DFT results

monoclinic PtCuSc₃ (P2/m, #10), SL with (m, n) = (1, 1); DFT-PBEsol; volume 20 Å³ per atom
Sr2Cu2AlGaN2 (P4mm), 1 + 1 superlattice; DFT (r2SCAN); formation energy -0.5 eV per atom
PdPtB (Pmn21), 1 + 1 superlattice; mBEEF; density of states within about 0.4 eV of the Fermi level 0.254 states/eV per atom
tetragonal Cu₃CoCd₂Mg₂ (P4/mmm, #123), SL with (m, n) = (2, 2); DFT-PBEsol; density 7.265 g/cm³; mean distance to the nearest neighbour 2.674 Å; lattice constant a 4.406 Å; lattice constant c 12.31 Å; mean distance from Mg to its 14 nearest neighbours 2.853 Å; mean distance from Cd to its 14 nearest neighbours 2.878 Å
NiTe, sheet, bilayer, parallel stacking, Te above subsurface Te; r²SCAN+D3(BJ); lattice constant a 3.780 Å; mean distance to the nearest neighbour 2.469 Å; height between the outermost atoms 10.27 Å; spacing of the two layers' centres 6.706 Å
orthorhombic ordered Cd₀.₅Hg₀.₅O (Pmma, #51), SL with (m, n) = (1, 1); r²SCAN+D3(BJ); density of states within about 0.4 eV of the Fermi level 0.149 states/eV per atom
orthorhombic ordered SrAl₀.₅In₀.₅Bi₂ (Pmma, #51), SL with (m, n) = (2, 2); DFT (LDA) (remark: doubtful: the k-mesh, or the interpolation on it, may be too coarse); density of states within about 0.4 eV of the Fermi level 0.461 states/eV per atom
rhombohedral MoO₂ (R3m, #160); hybrid DFT (HSE06); onset of strong absorption (10 per μm) 2.487 eV; reflectance at 589 nm 31.13 %; refractive index at 589 nm 3.524; extinction coefficient at 589 nm 0.026; refractive index at 193 nm 2.161; extinction coefficient at 193 nm 1.004
AuSn2 (Fm-3m); vdW-DF3-opt2; volume 26 Å³ per atom; vs experimental value: AuSn2 (Pbca): volume 23.72 Å³/atom (diffraction)
trigonal CdAgNaSe₂ (P3m1, #156); DFT (r2SCAN); calculated band gap 0.3 eV
B11 AuTi; RPA@r²SCAN; formation energy -0.4 eV per atom
monoclinic NbTaB₃ (C2/m, #12), SL with (m, n) = (2, 2); PET-OMat-S (machine-learned potential); volume 10 Å³ per atom
cubic CoRh₃ (Pm-3m, #221); RPA@PBEsol (remark: doubtful: it includes the strain energy of another functional's geometry); formation energy 0.0 eV per atom
orthorhombic RuPdBaSiGe (C222, #21), SL with (m, n) = (1, 1); DFT-PBEsol; formation energy -0.6 eV per atom
orthorhombic RhIrSrB₂ (F222, #22), SL with (m, n) = (1, 1); DFT-PBEsol; formation energy -0.6 eV per atom
tetragonal PtPd₂Yb (P4/mmm, #123); SCAN; density of states within about 0.4 eV of the Fermi level 0.755 states/eV per atom
tetragonal CuBSeS (P-4, #81), SL with (m, n) = (2, 2); DFT-PBEsol; bulk modulus 113 GPa
triclinic Zn₂SnPbPBi₂Sb (P1, #1), SL with (m, n) = (2, 2); PET-OMat-S (machine-learned potential); volume 32 Å³ per atom
K2AlInSb2 (Cm), 1 + 1 superlattice; DFT (LDA) (remark: doubtful: it includes the strain energy of another functional's geometry); formation energy -0.4 eV per atom
trigonal TaSeS (P3m1, #156), SL with (m, n) = (3, 3); r²SCAN+D3(BJ); density of states within about 0.4 eV of the Fermi level 0.621 states/eV per atom
Zr2CoNiGe2 (Pmc21), 1 + 1 superlattice; DFT (r2SCAN); density 7.982 g/cm³; mean distance to the nearest neighbour 2.514 Å; lattice constant a 3.880 Å; lattice constant b 7.274 Å; lattice constant c 6.564 Å; mean distance from Co to its 4 nearest neighbours 2.424 Å
monoclinic Cu₄Pt₃Pd₃ (P2/m, #10), SL with (m, n) = (1, 1); hybrid DFT (HSE06); formation energy -0.1 eV per atom
Mg2YSiGe (Cmmm), 1 + 1 superlattice; DFT (r2SCAN); mean distance from Si to its 5 nearest neighbours 2.640 Å
orthorhombic PtCoRuTa (Pmmm, #47); OFR2; density of states within about 0.4 eV of the Fermi level 0.735 states/eV per atom
GaSe, sheet, two layers, turned 180°, Se over a deeper Se; HSE06+D3; calculated smallest direct gap 2.341 eV; binding energy of the two layers 0.190 J/m²
Ca2CuZn4Ge3 (P-4m2); DFT (r2SCAN); lattice constant a 4.127 Å; lattice constant c 10.72 Å; density 5.668 g/cm³; mean distance to the nearest neighbour 2.620 Å; mean distance from Ca to its 16 nearest neighbours 3.273 Å
tetragonal ordered Cs₀.₅Rb₀.₅CdSb (P4mm, #99); LDA+SOC; density of states within about 0.4 eV of the Fermi level 0.147 states/eV per atom
cubic PbCoMnZr (F-43m, #216); r²SCAN+rVV10 (remark: not the ground state; doubtful: the cells may be in different spin or electronic states, so their differences needn't come from the stated change); volume 17 Å³ per atom
CuAgAlFeS4 (I-4), 1 + 1 superlattice; SevenNet-l3i5 (machine-learned potential) (remark: not the ground state); elastic constant C44 23.19 GPa; highest zone-centre vibration of the computed cell 379.0 cm⁻¹; Poisson's ratio (Hill average) 0.368; longitudinal speed of sound in a polycrystal 4.747 km/s; transverse speed of sound in a polycrystal 2.166 km/s; elastic Debye temperature 267.2 K
monoclinic SnTiSe₄ (C2/m, #12); r²SCAN+D3(BJ); mean distance from Se to its 3 nearest neighbours 2.640 Å
cubic ZnY₃N (Pm-3m, #221); PET-MAD-S 1.6 (machine-learned potential); shear modulus (Hill average) 53.48 GPa; Young's modulus (Hill average) 130.2 GPa; elastic constant C11 151.5 GPa; elastic constant C12 39.58 GPa; elastic constant C44 51.87 GPa; highest zone-centre vibration of the computed cell 381.6 cm⁻¹
rhombohedral ordered CuSi₀.₅Ge₀.₅AsTe (R3m, #160), SL with (m, n) = (1, 1); DFT (r2SCAN); formation energy 0.0 eV per atom